Computed values

At the DFT (r2SCAN) level, SnZn₂GeAs₄ (I4̄) ((1,1) superlattice) (remark: doubtful: a label or description may not fit the structure that was computed) shows a volume per atom of 23.9 Å^3/atom.

At the MACE-MPA-0 (machine-learned potential) level, Zn₄Mg₂S₄TeSe (Cm) shows a volume per atom of 23.3 Å^3/atom.

At the hybrid DFT (HSE06) level, Ga₂AuPdZr₂ (P6̄m2) ((1,1) superlattice) shows a volume per atom of 17.6 Å^3/atom.

According to hybrid DFT (HSE06), ZnMn₄Hf (F4̄3m) (remark: doubtful: a missing or small moment may come from starting with too little spin, or none) has a volume per atom of 12.6 Å^3/atom.

According to OFR2, Zn2Si (Fm-3m) has a volume per atom of 16.4 Å^3/atom.

At the DFT (PBEsol) level, Ru₃Ir₃Nb₂ (P3̄m1) ((2,2) superlattice) shows a volume per atom of 14.5 Å^3/atom.

At the SevenNet-l3i5 (machine-learned potential) level, Co₂TiAs₂ (P3̄m1) shows a volume per atom of 14.8 Å^3/atom.

According to MACE-MPA-0 (machine-learned potential), InAgSeTe (R3m) has a volume per atom of 32.2 Å^3/atom.

At the DFT (r2SCAN) level, CdMgBeSSe₂ (Pmn2₁) ((2,2) superlattice) shows a volume per atom of 22.6 Å^3/atom.

According to DFT (PBEsol), Nb3In (Pm-3n) has a volume per atom of 18.2 Å^3/atom. As measured, it has a volume of 18.64 Å³/atom (diffraction).

According to hybrid DFT (HSE06), InBr (Fm3̄m) has a volume per atom of 37.5 Å^3/atom. As measured, InBr (Cmcm) has a volume of 32.67 Å³/atom (diffraction).

According to DFT (r2SCAN), In₂PdNiPt₂Y₂ (P3m1) ((1,1) superlattice) has a volume per atom of 19.6 Å^3/atom.